How well do first-principles methods describe DyAuIn (P-62m)?

Volume
- calculated, GGA-PBE: 23.14 Å³/atom
- calculated, GGA-PBEsol: 22 Å³/atom
- calculated, r2SCAN meta-GGA: 22.6 Å³/atom
- lab: 22.18 Å³/atom (diffraction)